TASK gives SiSe2 (P-3m1) (+1.5% biaxial strain in the (0001) plane) a conduction-band effective mass of 0.35 m0. PBEsol gives tetragonal Y5NiTe4 (I4/m) a calculated bandgap energy of 0.00 eV. PBEsol+D3(BJ) predicts that MgBe3Se4 (P-43m) (-1.5% biaxial strain in the (001) plane) has a calculated lowest direct bandgap of 2.489 eV. r2SCAN predicts that HfNiGe2 (Pmn21) (+3% biaxial strain in the (100) plane) has a near-Fermi-level density of states (DOS, window half-width ≈ 0.2 eV) of 0.413 states/eV per atom, a strain energy E_s of 15.35 meV atom⁻¹ and an average in-plane stress (σ_xx + σ_yy)/2 (tensile > 0) of 5.052 GPa. r²SCAN+D3(BJ)-ATM predicts that monoclinic C10H8N2S2 (P2_1/c) (at 2 GPa) has a cell volume per atom of 9.5 Å3/atom. In experiments on C10H8N2S2 (P21/c) at ambient pressure, the volume is 10.94 Å³/atom (153 K, diffraction). TPSS gives PtGe (P63/mmc) a near-Fermi-level density of states (DOS, window half-width ≈ 0.2 eV) of 0.435 states/eV per atom and an average band velocity magnitude at E_F of 8.498 10⁵ m/s. HSE06+D3(BJ) predicts that trigonal VSn4Te10 (P-3m1) (-3% uniaxial strain along [11-20], other dimensions held) has a calculated bandgap energy of 0.00 eV. HSE06 gives tetragonal FeRh2Ga3 (P4/mmm) a near-Fermi-level density of states (DOS, window half-width ≈ 0.2 eV) of 0.173 states/eV per atom, a polycrystalline shear modulus in the Voigt-Reuss-Hill approximation of 106.1 GPa, a polycrystalline Young's modulus (Hill) of 272.8 GPa, a C11 of 347.9 GPa, a C12 of 142.8 GPa and a C13 of 141.3 GPa.